DFT results

Sc4TaRu5 (space group P4/mmm) by r²SCAN → ΔEf -0.62 eV per atom
CuCd2GaSe4 (space group Pmn21) by HSE06 → computed minimum direct band gap 1.34 eV
Ba3ZrNb5O12 (space group P4/nmm) by r²SCAN → bulk modulus B 185 GPa
Mn2RhSn3 (space group Cmmm) by r²SCAN → density ρ 7.85 g cm⁻³, signed distance to the hull of all other phases (positive above) -10 meV atom⁻¹, cohesive energy per atom 3.83 eV per atom, D(EF) 0.37 per eV per atom
Bi2ZnO4 (space group C2/m) by r2SCAN+rVV10 → computed electronic band gap 2.15 eV
D022 NbAl3, (101) facet by r²SCAN → γ_surf 2.10 J m⁻²
Ir3Ge (space group I4/mcm), (112) facet by r²SCAN → workfunction 5.04 eV
MgZn3O4 (space group Pmn21) by HSE06 → computed electronic band gap 3.21 eV [measured: MgZn3O4 (alloy, P63mc): band gap = 3.83 eV (film, optical absorption)]
Cd5TeSe4 (space group I-4m2) by r2SCAN+rVV10 → computed electronic band gap 0.88 eV [measured: CdSe0.8Te0.2 (alloy, P63mc): band gap = 1.56 eV (film, optical absorption)]
Mg2Ga2O5 (space group Ima2) by r2SCAN+rVV10 → conduction-band density of states effective mass 0.32 m_e, hole density-of-states effective mass 3.04 m_e, minimum energy separation to the next conduction band for states near the CBM 3.55 eV, electron effective mass in the lightest direction 0.32 m_e, effective electron mass mn* in the direction of largest mass 0.35 m_e, energy separation between the CBM and the opposite-spin conduction band edge 0.00 eV
Rb2LiAlH6 (space group P-3m1) by r²SCAN → ion-clamped dielectric constant (r²SCAN) 2.94
Rb2CdSiTe4 (space group I-42m) by HSE06 → computed minimum direct band gap 2.02 eV, computed band gap with SOC 1.60 eV
Sr2Pd7 (space group R-3m) by r²SCAN → V/N 19.1 Å^3/atom
Ge(CH5PO3N2)3(HPO3)(NH2)2 (space group P1) by HSE06+D3 → computed electronic band gap 5.08 eV
Zr8Ge7TcO32 (space group C2) by r²SCAN → G 93 GPa, Young's modulus E 245 GPa
Co2TiGe (space group Fm-3m), (211) facet by r²SCAN → γ_surf 2.48 J m⁻²